Calculated properties

* K2InH2(BH4) [P21/c]: DFT (r2SCAN) E$_{form}$ -0.34 eV atom⁻¹
* monoclinic ZnBe$_3$ReN$_5$ [Cc]: r²SCAN+rVV10 average volume per atom 9.2 Å3/atom
* hexagonal PbF$_2$ [P$\bar{6}$2c]: DFT (PBEsol) volumetric mass density 8.59 g/cc; vs measured: PbF2 (phase not stated): density 8.2 g/cm³
* rhombohedral NaV$_3$O$_6$(SO$_4$)$_2$ [R32]: DFT (r2SCAN) r2SCAN-calculated ε$_{inf}$ 3.97
* rhombohedral MgMnNbVO$_6$ [R3]: DFT (r2SCAN) largest atomic magnetic moment 4.03 μ_B, spontaneous magnetization 0.32 T
* rhombohedral NaSbF$_6$ [R$\bar{3}$]: DFT (r2SCAN) average volume per atom 15.2 Å3/atom; vs measured: NaSbF6 (Fm-3m): volume 17.13 Å³/atom (diffraction)
* hexagonal EuCdSi [P$\bar{6}$2m]: DFT (r2SCAN) net spin moment 2.33 μB/atom
* rhombohedral BaSiF$_6$ [R$\bar{3}$m]: r²SCAN0 average volume per atom 12.9 Å3/atom; vs measured: volume 13.08 Å³/atom (diffraction)
* Na3LiRe4O16 [P-43m]: hybrid DFT (HSE06) calculated E$_g$ (with SOC) 6.23 eV, volumetric mass density 2.45 g/cc, energy relative to the most stable decomposition products 2 meV per atom
* triclinic Rb$_2$Mn$_3$S$_4$ [P1], transition: Curie: r²SCAN+U linear response Weiss temperature from linear-response exchange parameters -1317 K
* SbCl3 [Pnma]: r²SCAN+D4 E$_{form}$ -1.08 eV atom⁻¹; vs measured: formation enthalpy -382 kJ/mol (298 K)
* orthorhombic Re$_6$BeB$_2$ [Pbcn]: DFT (r2SCAN) volumetric mass density 18.16 g/cc, energy relative to the most stable decomposition products 22 meV per atom, cohesive energy per atom 7.09 eV atom⁻¹, density of states at the Fermi level 0.44 per eV per atom
* Ba2InBS5 [Cm]: DFT (r2SCAN) volumetric mass density 3.89 g/cc, energy relative to the most stable decomposition products 78 meV per atom, cohesive energy per atom 4.51 eV atom⁻¹
* hexagonal LaNiPt$_4$ [P$\bar{6}$m2]: DFT (r2SCAN) bulk modulus 188 GPa
* CaMg2P2 [P-3m1]: hybrid DFT (HSE06) net spin moment 0.00 μB/atom
* orthorhombic CaO·H$_2$O [Pnma]: DFT (PBE) calculated direct band gap 4.81 eV
* Mn5SiB2 [I4/mcm]: DFT (PBE) largest atomic magnetic moment 1.59 μ_B, spontaneous magnetization 1.12 T, modulus of the electron spin polarization P(E$_F$) 36 %, energy advantage of parallel spin alignment over the best alternative arrangement 38 meV per magnetic atom; vs measured: saturation moment per atom 0.7664 μB (polycrystal, 5 K, SQUID magnetometry)
* orthorhombic RbAgSiP$_2$ [Fmmm]: DFT (r2SCAN) E$_{form}$ -0.33 eV atom⁻¹
* monoclinic CaMn$_3$GeO$_8$ [Cm]: r²SCAN+U largest atomic magnetic moment 4.18 μ_B, spontaneous magnetization 0.00 T, energy advantage of parallel spin alignment over the best alternative arrangement -5 meV per magnetic atom
* monoclinic Na$_2$GeIrO$_6$ [P2$_1$/c]: DFT (r2SCAN) E$_{form}$ -1.37 eV atom⁻¹
* rock-salt BaTe: DFT (PBE) volumetric mass density 4.99 g/cc, energy relative to the most stable decomposition products -911 meV per atom, cohesive energy per atom 3.97 eV atom⁻¹; vs measured: density 5.13 g/cm³ (298 K), cohesive energy 707 kJ/mol (heats of formation)
* rhombohedral Rb$_2$Mg(CO$_3$)$_2$ [R$\bar{3}$m]: DFT (r2SCAN) E$_{form}$ -2.02 eV atom⁻¹
* cubic CrF$_3$ [Pm$\bar{3}$m]: DFT (PBE) volumetric mass density 3.22 g/cc, energy relative to the most stable decomposition products 19 meV per atom, cohesive energy per atom 4.53 eV atom⁻¹; vs measured: CrF3 (R-3c): density 3.8 g/cm³ (288 to 298 K), cohesive energy 4.35 eV per atom (heats of formation)
* Pt3Al [Pm-3m]: DFT (r2SCAN) bulk modulus 248 GPa